{"formula": "Fe3Mn2", "sg": "I4/mmm", "experiment": "Fe3Mn2 (alloy, Fm-3m): bulk modulus 123 GPa (293 K, ultrasonic pulse-echo overlap)", "xc": "PET-OMat-S (machine-learned potential)", "compression modulus [GPa]": 178}
{"formula": "B₆P₅Sb", "sg": "Cm, No. 8", "xc": "PBEsol", "hole conductivity effective mass (directional harmonic mean) [m_e]": 0.291}
{"formula": "V-Fe-Ga compound V₂FeGa", "sg": "Ama2, No. 40", "xc": "MACE-MPA-0 (machine-learned potential)", "G_Hill [GPa]": 57.30, "polycrystalline Young's modulus (Hill) [GPa]": 151.1, "Poisson's ratio (Voigt–Reuss–Hill average)": 0.318, "longitudinal acoustic velocity (polycrystalline average) [km/s]": 5.368, "polycrystalline shear wave velocity [km/s]": 2.771, "ΘD (elastic) [K]": 396.4}
{"formula": "Ag-Au compound Ag₅Au₂", "sg": "C2/m, No. 12", "case": "(100) in-plane biaxial strain of -2%", "xc": "r²SCAN", "theoretical energy band gap [eV]": 0.00}
{"formula": "niobium sulfide NbS", "sg": "P-6m2, No. 187", "case": "uniaxially strained by -0.75% along [1-100]", "experiment": "unstrained NbS (P-6m2): volume 15.55 Å³/atom (diffraction)", "xc": "PBEsol", "average volume per atom [Å³/atom]": 15.1}
{"formula": "D03 Fe₃Ge", "case": "uniaxially strained by +1.5% along [111]", "xc": "PBEsol+DMFT", "largest persistent d-electron local moment in the paramagnet [μB]": 2.356, "maximum equal-time d-shell moment [μB]": 2.611}
{"formula": "HfPt3Si4", "sg": "Pm", "xc": "HSE06", "electronic DOS in a window of about ±0.2 eV centered on the Fermi energy [states/eV per atom]": 0.243}
{"formula": "magnesium cadmium beryllium telluride MgCdBe₂Te₄", "sg": "P3m1, No. 156", "xc": "HSE06", "unit-cell edge length a [Å]": 4.244, "c-axis lattice parameter [Å]": 14.40, "density ρ [g/cm³]": 4.918, "⟨dNN⟩ [Å]": 2.570}
{"formula": "Ca-In compound Ca₂In", "sg": "Pnma, No. 62", "xc": "LAK", "electronic DOS in a window of about ±0.4 eV centered on the Fermi energy [states/eV per atom]": 0.710}
{"formula": "Fe-Pt-Cu compound FePt₆Cu", "sg": "P4/mmm, No. 123", "experiment": "FePt6Cu (alloy, Pm-3m): saturation moment per atom 0.5125 μB (5 K, SQUID magnetization at 5 T)", "xc": "PBEsol", "total magnetic moment per atom [μ_B/atom]": 0.49}
{"formula": "AlBi3Mo4N12", "sg": "C2", "xc": "PET-OMAD-S (machine-learned potential)", "remark": "without LO-TO splitting", "maximum zone-center phonon frequency (no LO-TO splitting) [cm⁻¹]": 975}
{"formula": "Sr2Pt4AgBi3", "sg": "P-4m2", "xc": "r²SCAN", "density ρ [g/cm³]": 11.39, "⟨dNN⟩ [Å]": 2.882, "unit-cell edge length a [Å]": 4.841, "c-axis lattice parameter [Å]": 10.51, "average distance from the Bi site to its first coordination shell [Å]": 2.737}
{"formula": "W-Ir-Cu-Ni compound W₂Ir₄CuNi", "sg": "P4/nmm, No. 129", "case": "(001) in-plane biaxial strain of -1.5%", "xc": "r²SCAN", "average volume per atom [Å³/atom]": 13.7}
{"formula": "Sr-Ti-Ir-Al compound SrTiIrAl", "sg": "F-43m, No. 216", "xc": "PBEsol", "average volume per atom [Å³/atom]": 17.8}
{"formula": "manganese nickel molybdenum oxide Mn₂NiMoO₆", "sg": "R3, No. 146", "xc": "optB88-vdW", "remark": "doubtful", "theoretical energy band gap [eV]": 0.00}
{"formula": "C2H12F6N6Ti", "sg": "C2/m", "case": "+1.2% biaxial strain in the (001) plane", "xc": "HSE06+D3", "theoretical minimum direct energy gap [eV]": 4.593, "total energy per atom referenced to zero strain [meV/atom]": 0.454, "avg. in-plane stress (+ = tension) [GPa]": 0.816}
{"formula": "Pd₂GeSi", "sg": "Pmc2₁, No. 26", "xc": "PBEsol", "average volume per atom [Å³/atom]": 15.2}
{"formula": "CuTi2Sb3", "sg": "P-4m2", "xc": "mBEEF", "theoretical energy band gap [eV]": 0.00}
{"formula": "tantalum niobium carbide Ta₃Nb₂C₅", "sg": "Immm, No. 71", "xc": "HSE06", "electronic DOS in a window of about ±0.2 eV centered on the Fermi energy [states/eV per atom]": 0.278}
{"formula": "strontium bismuth iodide Sr₂BiI", "sg": "Imma, No. 74", "xc": "PBEsol", "polycrystalline shear wave velocity [km/s]": 1.662, "ΘD (elastic) [K]": 162.5}
{"formula": "CaSnCd2O4", "sg": "Pm", "xc": "LDA", "remark": "doubtful: it includes the strain energy of another functional's geometry", "energy relative to the Pmm2 ordering [meV/atom]": 36.33}
{"formula": "Ge₂SiC", "sg": "R3m, No. 160", "xc": "r²SCAN", "unit-cell edge length a [Å]": 3.550, "c-axis lattice parameter [Å]": 35.54, "density ρ [g/cm³]": 4.760, "⟨dNN⟩ [Å]": 2.098}
{"formula": "Ti-Cu-Pt-Al compound TiCuPtAl", "sg": "F-43m, No. 216", "xc": "PBEsol", "compression modulus [GPa]": 180}
{"formula": "Hf-Co-Ni-Ir compound Hf₄Co₂NiIr", "sg": "Pmm2, No. 25", "xc": "PET-OMat-S (machine-learned potential)", "G_Hill [GPa]": 38.17, "polycrystalline Young's modulus (Hill) [GPa]": 106.1, "Poisson's ratio (Voigt–Reuss–Hill average)": 0.390, "longitudinal acoustic velocity (polycrystalline average) [km/s]": 3.954, "polycrystalline shear wave velocity [km/s]": 1.678, "ΘD (elastic) [K]": 221.5}
{"formula": "uranium arsenide UAs", "sg": "P6₃/mmc, No. 194", "xc": "r²SCAN", "remark": "doubtful; without LO-TO splitting", "maximum zone-center phonon frequency (no LO-TO splitting) [cm⁻¹]": 182}
{"formula": "Cd3Zn2S2Te3", "sg": "Imm2", "xc": "PBEsol+SOC", "average volume per atom [Å³/atom]": 27.5}
{"formula": "A15 AuTa₃", "sg": "Pm-3n, No. 223", "case": "(111) in-plane biaxial strain of -1%", "experiment": "unstrained AuTa3 (Pm-3n): volume 17.78 Å³/atom (diffraction)", "xc": "r²SCAN", "average volume per atom [Å³/atom]": 17.6}
{"formula": "Sn3Si4Ge7", "sg": "R3m", "case": "R3m order with 43% unlike pairs", "xc": "PET-OMat-S (machine-learned potential)", "E_form [eV/atom]": 0.09}
{"formula": "B₄P₃As", "sg": "I-42m, No. 121", "case": "uniaxially strained by -1% along [001]", "xc": "PBEsol", "lowest q = 0 optical phonon frequency ν_opt (minus sign if imaginary) [cm⁻¹]": 251.5}
{"formula": "C₅H₁₃Cl₃N₂Zn", "sg": "P2₁, No. 4", "case": "P = 4 GPa", "xc": "optB88-vdW", "theoretical minimum direct energy gap [eV]": 5.724}
{"formula": "InAsS₃Se", "sg": "P1, No. 1", "case": "lattice fixed to that of InPS₃Se", "xc": "HSE06", "compression modulus [GPa]": 22}
{"formula": "Ge3Cl8", "sg": "F-43c", "xc": "evGW0@r2SCAN", "theoretical energy band gap [eV]": 6.63}